With r²SCAN shifted to the HSE06 gap, we obtain for zinc metavanadate (space group P-1, triclinic) a refractive index at 589 nm in a direction 26° from the b axis of 2.32, a n(589 nm) at 13° from c of 2.34 and a n(589 nm) at 3° from the a axis of 2.47.
With DFT (r2SCAN), we obtain for Zr6Ir5Cu (space group Immm, orthorhombic) a cell volume per atom of 17.7 Å^3/atom.
With r²SCAN+rVV10 shifted to the HSE06 gap, we obtain for KBr2F8 (space group C2/m, monoclinic) a n(589 nm) at 7° from c of 2.85, a refractive index n along [010] at λ = 589 nm of 1.86 and a n (λ = 589 nm, E nearly ⊥ bc) of 2.60.
Calculations on ZrTi2InN (space group P4/mmm, tetragonal) with DFT (r2SCAN) yield an absorption cross section per unit volume of a small sphere in water from 400 to 700 nm of 13 μm²/μm³ and an absorption cross section per unit volume of a small sphere in water from 700 to 1350 nm of 5.4 μm²/μm³.
With DFT (r2SCAN), we obtain for Ni2Si (space group P-62m) a cell volume per atom of 10.7 Å^3/atom. Experimentally, Ni2Si (P63/mmc) has a volume of 10.51 Å³/atom (diffraction).
Calculations on Ca3Co4Sn4 (space group I-43m, cubic) with DFT (r2SCAN) yield a magnitude of e²qQ/h at the Co site of 7.09 MHz, a highest Co NQR frequency of 1.52 MHz, a tin electric field gradient (Vzz) of -20.2 ×10²¹ V/m² and an EFG asymmetry parameter η at the Sn site of 0.00.
Calculations on La6Sb2TeS3 (space group C2/m, monoclinic) with r²SCAN+rVV10 yield an average QTAIM atomic volume of La of 23.7 Å^3, an average QTAIM atomic volume of Sb of 41.8 Å^3, an average QTAIM atomic volume of Te of 40.9 Å^3 and an average QTAIM atomic volume of S of 29.6 Å^3.
With DFT (r2SCAN), we obtain for Ni4Zn5Ga (space group C2/m, monoclinic) an interband ε2 at 3 eV of 9.9 and an interband ε2 at 5 eV of 6.5.
Calculations on GaIrSe3 (space group P2_1/m, monoclinic) with r²SCAN+rVV10 yield a mean atoms-in-molecules (AIM) charge on Ga of 0.98 e, a mean atoms-in-molecules (AIM) charge on Ir of 0.29 e and a mean atoms-in-molecules (AIM) charge on Se of -0.43 e.
With r²SCAN+rVV10, we obtain for thallium metaniobate (space group R-3, rhombohedral) an average QTAIM atomic volume of Tl of 28.1 Å^3, an average QTAIM atomic volume of Nb of 9.2 Å^3 and an average QTAIM atomic volume of O of 14.9 Å^3.
Calculations on Ca2Ir2Si2B (space group C2/m) with DFT (r2SCAN) yield a shear modulus μ of 61.0 GPa, an elastic modulus (E) of 153 GPa, a lateral contraction ratio ν of 0.25, a calculated density of 7.12 g/cm3, a B of 101 GPa and a universal anisotropy index A^U of 0.59.
Calculations on Rb2Sc2ZrTe6 (space group C2/m, monoclinic) with r²SCAN+rVV10 yield a calculated VBM–CBM gap of 0.65 eV.
Calculations on Pd3Ga (space group P4/mbm) with DFT (r2SCAN) yield an elastic stiffness C11 of 252 GPa, an elastic stiffness C12 of 109 GPa, an elastic stiffness C13 of 140 GPa, an elastic stiffness C33 of 238 GPa, an elastic stiffness C44 of 65.1 GPa and an elastic stiffness C66 of 36.1 GPa.
Calculations on PdPtAgAl (space group P4mm, tetragonal) with DFT (r2SCAN) yield an elastic stiffness C11 of 258 GPa, an elastic stiffness C12 of 107 GPa, an elastic stiffness C13 of 131 GPa, an elastic stiffness C33 of 202 GPa, an elastic stiffness C44 of 69.5 GPa and an elastic stiffness C66 of 48.0 GPa.
With DFT (r2SCAN), we obtain for Ca3(SeO3)2I2 (space group C2/c, monoclinic) an energy above the ground-state hull of 0.0 meV atom⁻¹, a cohesive energy of the solid of 4.39 eV per atom, a calculated density of 4.17 g/cm3 and a DFT+SOC formation energy of -2.009 eV per atom.
With DFT (r2SCAN), we obtain for In2Ga2Ge (space group P4/mbm, tetragonal) a real part of the dielectric function at 633 nm of -38 and an imaginary permittivity ε″ at 633 nm of 25.
With DFT (r2SCAN), we obtain for Li7Mg (space group Fm-3m, cubic) an interband ε2 at 3 eV of 2.3 and an interband ε2 at 5 eV of 0.79.
With r²SCAN+rVV10 shifted to the HSE06 gap, we obtain for RbTlGeSeS2 (space group C2/m, monoclinic) a refractive index in the long-wavelength limit of 2.36, an electronic dielectric constant of 5.58, a refractive index at a wavelength of 589 nm of 2.56, a long-wavelength birefringence of 0.127, an optical birefringence at 589 nm of 0.135 and a direct absorption edge (α = 1 μm⁻¹) of 2.75 eV.
With DFT (r2SCAN), we obtain for NbMn4Ga (space group F-43m, cubic) an elastic stiffness C11 of 199 GPa, an elastic stiffness C12 of 74.1 GPa and an elastic stiffness C44 of 84.9 GPa.
With DFT (r2SCAN), we obtain for TiCrGe (space group Pnma, orthorhombic) a Ti 3d projected DOS at the Fermi level (states/eV per Ti atom) of 0.84, a Cr 3d projected DOS at the Fermi level (states/eV per Cr atom) of 0.53, a Ge 4s projected DOS at the Fermi level (states/eV per Ge atom) of 0.012 and a Ge 4p projected DOS at the Fermi level (states/eV per Ge atom) of 0.11.
With DFT (r2SCAN), we obtain for Ti3Pd2Al (space group Cmmm) an electron occupation of the 3d subshell per titanium atom of 2.9, a mean energy of the filled titanium 3d states measured from the Fermi level of -1.68 eV, an electron occupation of the 4d subshell per palladium atom of 9.2, a mean energy of the filled palladium 4d states measured from the Fermi level of -3.82 eV, an electron occupation of the 3p subshell per aluminum atom of 2.5 and a mean energy of the filled aluminum 3p states measured from the Fermi level of -2.98 eV.
Calculations on CaRu2P2 (space group I4/mmm, tetragonal) with DFT (r2SCAN) yield an electron occupation of the 4d subshell per ruthenium atom of 7.5, a mean energy of the filled ruthenium 4d states measured from the Fermi level of -3.13 eV, an electron occupation of the 3p subshell per phosphorus atom of 3.5 and a mean energy of the filled phosphorus 3p states measured from the Fermi level of -5.07 eV.
Calculations on BaCuSi2P3 (space group P2_1/m, monoclinic) with DFT (r2SCAN) yield an elastic stiffness C46 of 6.8 GPa.
Calculations on Y4CTe2Se (space group P2/m, monoclinic) with DFT (r2SCAN) yield a real part of the dielectric function at 633 nm of 6.1 and an imaginary permittivity ε″ at 633 nm of 6.8.